When K2NaSb2Tl (Ibam, #72) is calculated with PBE, the crystal density is 4.18 g cm⁻³, the energy above the convex hull of competing phases is 7 meV atom⁻¹, the E_coh is 2.07 eV/atom and the N(E_F) is 0.07 per eV per atom.

When FeNi4Al3 (Im-3m) is calculated with PBE, the formation energy is -0.49 eV/atom.

We ran r²SCAN on PdGa2S4 (I4/m) and found that its formation energy is -0.69 eV/atom.

When Mo2O11Pa2 (C2/m, #12) is calculated with r²SCAN, the crystal density is 4.71 g cm⁻³.

We ran r²SCAN on Cs5F11Ni2Rb2 (I4/mmm, #139) and found that its formation energy is -2.74 eV/atom.

When CuMn (P4/nmm, #129) is calculated with r2SCAN+rVV10, the magnetization M is 0.03 μB/atom.

When Sr4GeSb4 (P-43n) is calculated with r²SCAN, the average volume per atom is 35.2 Å3/atom.

We ran r²SCAN on GeN3Th (P21/c, #14) and found that its formation energy is -0.77 eV/atom.

When Be2H7O7P3 (C2, #5) is calculated with PBE, the average volume per atom is 16.0 Å3/atom.

When BKO4Si (P63, #173) is calculated with G0W0 with the Bethe-Salpeter equation (from r2SCAN), the calculated optical bandgap at the G0W0/BSE level is 7.79 eV, the lowest zero-momentum exciton energy E_X (G0W0/BSE) is 7.88 eV and the calculated E_b of the optical-gap exciton is 0.91 eV.

When AlCs2F6Na (P-6m2, #187) is calculated with r²SCAN, the crystal density is 4.11 g cm⁻³, the energy above the convex hull of competing phases is 85 meV atom⁻¹ and the E_coh is 4.49 eV/atom.

We ran r²SCAN on In6O24W5 (P2, #3) and found that its formation energy is -2.04 eV/atom.

When F12Fe2Li3Mn (Imm2, #44) is calculated with r2SCAN+U, the highest magnetic moment on any atom is 4.04 Bohr magnetons, the magnetic polarization J is 0.00 T and the E(lowest non-FM order) − E(FM) is -34 meV per magnetic atom.

We ran r²SCAN on N2UYb (I41/amd, #141) and found that its magnetization M is 0.00 μB/atom.

We ran r²SCAN on AgFeMn2Te4 (P-4m2, #115) and found that its average volume per atom is 30.4 Å3/atom.

When Cs2AgCl4 (P4/mmm) is calculated with HSE06, the magnetization M is 0.00 μB/atom.

We ran r²SCAN on Bi4Ca5Sr3 (P4mm, #99) and found that its formation energy is -0.98 eV/atom.

When YTiSi (P4/nmm) is calculated with r2SCAN+rVV10, the crystal density is 4.45 g cm⁻³, the energy above the convex hull of competing phases is -32 meV atom⁻¹ and the E_coh is 5.45 eV/atom.

When Cu2IBr (P4/nmm) is calculated with r2SCAN+rVV10, the average volume per atom is 23.7 Å3/atom.

When BaCl6Ra2 (P-3m1, #164) is calculated with r2SCAN0, the average volume per atom is 34.5 Å3/atom.

When CaF6Fe (P-1, #2) is calculated with r2SCAN+U (remark: the magnetic order is undecided), the highest magnetic moment on any atom is 3.29 Bohr magnetons, the magnetic polarization J is 0.42 T and the E(lowest non-FM order) − E(FM) is 0.0 meV per magnetic atom.

We ran r2SCAN+rVV10 on NiRbSb2Zn4 (P4/mmm, #123) and found that its average volume per atom is 22.8 Å3/atom.

Measurements on NaSb3Zn4 (P63/mmc) find a volume of 24.94 Å³/atom (295 K, diffraction). When NaSb3Zn4 (P4/mmm, #123) is calculated with PBE, the average volume per atom is 25.8 Å3/atom.

We ran r²SCAN on In11P25Sn7Zn7 (P1, #1) and found that its calculated band-gap energy is 1.10 eV.

When BaFe4S5 (C2/m, #12) is calculated with r²SCAN, the average volume per atom is 23.4 Å3/atom.

We ran r²SCAN on Rb2NaAuF6 (Fm-3m) and found that its calculated band-gap energy is 1.40 eV.

We ran r2SCAN+U on F4Mn (P-421m, #113) and found that its highest magnetic moment on any atom is 2.35 Bohr magnetons, its magnetic polarization J is 0.00 T and its E(lowest non-FM order) − E(FM) is -3.7 meV per magnetic atom.

We ran r²SCAN on BaHMnN (P4/nmm, #129) and found that its crystal density is 5.51 g cm⁻³, its energy above the convex hull of competing phases is 89 meV atom⁻¹ and its E_coh is 3.67 eV/atom.

We ran r2SCAN+rVV10 on Au2Br4Pb (P-1, #2) and found that its average volume per atom is 31.7 Å3/atom.

We ran HSE06 on Hf2N4Ti (R3m, #160) and found that its calculated band-gap energy is 2.20 eV.

We ran r²SCAN on MnNa2O4V (Pc, #7) and found that its crystal density is 3.22 g cm⁻³, its energy above the convex hull of competing phases is 63 meV atom⁻¹ and its E_coh is 4.86 eV/atom.

When AgAuTi6 (Pm-3, #200) is calculated with r²SCAN, the shear elastic modulus is 67 GPa and the Young modulus is 172 GPa.